Computed values

Calculations on monoclinic Al2SSe2 in Cc (-2% biaxial strain parallel to (010)) with hybrid DFT (HSE06) yield a theoretical smallest direct gap of 3.654 eV. Calculations on tetragonal Li3PS4 in I-42m (lattice fixed to that of Li3PSe4) with r²SCAN+D3(BJ) (remark: without LO-TO splitting) yield a highest zone-center phonon of 508 cm⁻¹. Calculations on rhombohedral ordered GaP0.6Sb0.4 in R3m (+1.6% uniaxial deformation along [11-20], cell otherwise fixed) with hybrid DFT (HSE06) yield a theoretical band gap of 0.30 eV. Calculations on trigonal Ni9Pd2Li in P-3m1 with PET-OMat-S (machine-learned potential) yield a bulk modulus of 170 GPa. With DFT (LDA), we obtain for orthorhombic Al2GaAs2Sb in Imm2 (ε_biax = +3.6% in the (010) plane, all other strains zero) an energy relative to the unstrained cell of 28.93 meV/atom and a mean in-plane stress, positive in tension of 5.104 GPa. When GaN (P63mc) is measured, the band gap is 3.4 eV (bulk). Calculations on tetragonal GaN in P42/mnm with DD-r²SCANH yield a theoretical smallest direct gap of 3.555 eV. Calculations on orthorhombic CuSr2S3 in Immm (lattice fixed to that of Ba2CuS3) with DFT (r2SCAN) yield a lowest optical phonon at the zone centre (negative if imaginary) of 66.37 cm⁻¹. With hybrid DFT (HSE06), we obtain for tetragonal LiSbAs2 in I-42d a theoretical smallest direct gap of 1.359 eV and a hole mass (harmonic mean over directions) of 0.238 m_e. Calculations on orthorhombic Al2InB2N5 in Imm2 with hybrid DFT (HSE06) yield a lattice constant a of 2.906 Å, a lattice constant b of 14.38 Å, a lattice constant c of 4.366 Å, a density of 4.742 g/cm³, a mean distance to the nearest neighbour of 1.712 Å and a shortest distance from N to its first shell of neighbours of 1.569 Å. Calculations on tetragonal MoZr in P4/nmm with DFT (r2SCAN) (remark: doubtful) yield a mean Fermi velocity of 3.709 10⁵ m/s. With mTASK, we obtain for Li2LaAlTe4 in P2/m an electron effective mass of 0.49 electron masses. With HSEsol, we obtain for rhombohedral ordered BeS0.2Te0.8 in R3m a theoretical smallest direct gap of 2.658 eV. With SCAN, we obtain for HfZrVN3 in P3m1 (remark: not the ground state; doubtful) a density of states within about 0.2 eV of the Fermi level of 0.500 states/eV per atom. As measured, AlFe3 (Fm-3m) has a saturation moment per atom of 1.3 μB. With DFT-PBEsol, we obtain for D03 AlFe3 a magnetic moment of 1.44 μB per atom. Calculations on tetragonal ordered CdS0.6Se0.4 in I-4m2 (+2% uniaxial deformation along [001]) with DFT (r2SCAN) yield a lowest optical phonon at the zone centre (negative if imaginary) of 35.76 cm⁻¹. Calculations on tetragonal RhV2Si2 in P4/mbm (lattice fixed to that of Ti2RhSi2) with HISS yield a theoretical band gap of 0.00 eV. As measured, unstrained SrKCO3F (P-6m2) has an optical gap of 6.36 eV (single crystal, UV transmission cut-off wavelength). With GW (G0W0@PBE), we obtain for hexagonal SrKCO3F in P-6m2 (-3% biaxial strain parallel to (0001)) a theoretical band gap of 6.81 eV. Calculations on orthorhombic SnHf3O8 in Immm with DFT-PBEsol (remark: without LO-TO splitting) yield a highest zone-center phonon of 775 cm⁻¹. With DFT (r2SCAN), we obtain for cubic PtCo3N in Pm-3m (ε_biax = +2% in the (001) plane, all other strains zero) a density of states within about 0.2 eV of the Fermi level of 0.751 states/eV per atom, a spin polarisation near the Fermi level of -78.32 %, a largest spin moment on one atom of 1.817 μB, an energy relative to the unstrained cell of 13.45 meV/atom and a mean in-plane stress, positive in tension of 9.305 GPa. Calculations on orthorhombic CuPtRuNb in Pmmm with PBEsol+DMFT yield a largest lasting moment of a d shell in the paramagnet of 0.044 μB, a largest instantaneous moment of a d shell of 1.705 μB and a mass enhancement of the quasiparticles of 1.092. Calculations on tetragonal YLa2Mg in P4mm with MACE-MPA-0 (machine-learned potential) (remark: without LO-TO splitting) yield a highest zone-center phonon of 197 cm⁻¹. Calculations on orthorhombic Ga3InPAs3 in Amm2 with DFT (r2SCAN) yield a volume of 23.5 Å³ per atom. When SrRuO3 (Pnma) is measured, the ordered moment is 1.4 μB (for Ru, at a low temperature, by neutron diffraction, on a powder). Calculations on SrRuO3 in I4/mcm (-1% uniaxial strain along [001]) with hybrid DFT (HSE06) yield a density of states within about 0.2 eV of the Fermi level of 0.189 states/eV per atom, a spin polarisation near the Fermi level of -100 %, a largest spin moment on one atom of 1.254 μB, an energy relative to the unstrained cell of 1.354 meV/atom and a uniaxial stress, positive in tension of -2.550 GPa. With PET-OMAD-S (machine-learned potential), we obtain for Pt5Pb in Cmmm a volume of 16.2 Å³ per atom.